First-principles data

Calculations on NbTiSrBaO6 (space group F-43m) with SevenNet-l3i5 (machine-learned potential) yield a bulk elastic modulus of 158 GPa.
Calculations on Ta3C2 (space group R3m) with DFT (PBE) yield a bulk elastic modulus of 270 GPa.
With PET-OMat-S (machine-learned potential), we obtain for Ni2PdPtGe4 (space group Pm) a bulk elastic modulus of 129 GPa.
With LAK, we obtain for Al4PAs3 (space group Pmm2) a bulk elastic modulus of 77 GPa.
Calculations on Al2AsBi (space group P3m1) with DFT (PBE) yield a bulk elastic modulus of 50 GPa.
With rev-vdW-DF2, we obtain for SnCuO2 (space group P4mm) a bulk elastic modulus of 35 GPa.
With SevenNet-l3i5 (machine-learned potential), we obtain for Hg5S2Se2Te (space group Imm2) a bulk elastic modulus of 42 GPa.
With PET-OMat-S (machine-learned potential), we obtain for Ga3NPAs (space group P3m1) a bulk elastic modulus of 80 GPa.
Calculations on WTiCN (space group Cm) with PET-MAD-S 1.6 (machine-learned potential) yield a bulk elastic modulus of 258 GPa.
With DFT (PBEsol), we obtain for kyanite (Al2SiO5) (space group P-1) a bulk elastic modulus of 179 GPa. In the lab, it shows a bulk modulus of 193 GPa (single crystal, single-crystal X-ray diffraction to 4.56 GPa).
Calculations on LiSbS2 (space group R-3m) with PET-OMAD-S (machine-learned potential) yield a bulk elastic modulus of 43 GPa.
Calculations on Sn8AuNi (space group C222) with MACE-MPA-0 (machine-learned potential) yield a bulk elastic modulus of 54 GPa.
Calculations on rock-salt SnS (space group Fm-3m) with DFT (PBE) yield a bulk elastic modulus of 54 GPa. In the lab, SnS (alpha) shows a bulk modulus of 36.6 GPa.
Calculations on InCu3 (space group Pm-3m) with DFT (PBEsol) yield a bulk elastic modulus of 132 GPa.
Calculations on Mg3SSeTe (space group P3m1) with DFT (PBE) yield a bulk elastic modulus of 43 GPa.
Calculations on tetragonal tungstia (space group P4/nmm) with DFT (PBE) yield a bulk elastic modulus of 153 GPa. In the lab, WO3 (P21/c) shows a bulk modulus of 27 GPa.
With DFT-LDA, we obtain for AlHf3C (space group Pm-3m) a bulk elastic modulus of 169 GPa.
With PBE+D3(BJ), we obtain for magnesium tin nitride (MgSnN2) (space group P3m1) (at the lattice parameters of MgGeN2) a bulk elastic modulus of 221 GPa.
With PET-OMat-S (machine-learned potential), we obtain for Cu3HgMgS5 (space group R3m) a bulk elastic modulus of 67 GPa.
Calculations on body-centered cubic molybdenum with SevenNet-0 (machine-learned potential) yield a bulk elastic modulus of 252 GPa. Measurements on Mo (Im-3m) find a bulk modulus of 260.7 GPa (ultrasonic interferometry).
With PBE+D3(BJ), we obtain for cubic perovskite caesium lead chloride a bulk elastic modulus of 24 GPa. Experimentally, it has a bulk modulus of 20.5 GPa (cubic perovskite, single crystal, 323 K, adiabatic, Hill average from single-crystal elastic constants, ultrasonic pulse).
Calculations on monoclinic hafnium(IV) oxide (space group P2_1/c) with DFT (PBEsol) yield a bulk elastic modulus of 203 GPa. Experimentally, it has a bulk modulus of 195 GPa (X-ray diffraction under pressure).
Calculations on GaOsBa2O6 (space group Fm-3m) with MACE-MPA-0 (machine-learned potential) (remark: not the ground state) yield a bulk elastic modulus of 133 GPa.
Calculations on RbCaF3 (space group Pm-3m) with DFT-LDA yield a bulk elastic modulus of 64 GPa. Experimentally, it has a bulk modulus of 50.33 GPa (perovskite, 298 K, adiabatic, ultrasonic pulse).
With SevenNet-0 (machine-learned potential), we obtain for Ga3N2Sb (space group P3m1) (remark: doubtful: the cell is unstable against strain in DFT) a bulk elastic modulus of 55 GPa.
With r2SCAN meta-GGA, we obtain for Ge2SSe (space group P4/mmm) a bulk elastic modulus of 65 GPa.
With DFT (PBEsol), we obtain for Sc4GaN5 (space group Immm) (on the lattice of Sc4InN5) a bulk elastic modulus of 168 GPa.
With PET-MAD-S 1.6 (machine-learned potential), we obtain for Ti2CSi (space group R-3m) a bulk elastic modulus of 145 GPa.
Calculations on platinum diphosphide (PtP2) (space group C2/c) with DFT (PBE) yield a bulk elastic modulus of 130 GPa.
With DFT (PBE), we obtain for rock-salt lead monotelluride a bulk elastic modulus of 39 GPa. In experiments on it, the bulk modulus is 39.8 GPa.
With PET-OMat-S (machine-learned potential), we obtain for PdPtCo2 (space group Cmmm) a bulk elastic modulus of 154 GPa.
With MACE-MPA-0 (machine-learned potential), we obtain for TaCo2Li3O6 (space group C2/m) a bulk elastic modulus of 105 GPa.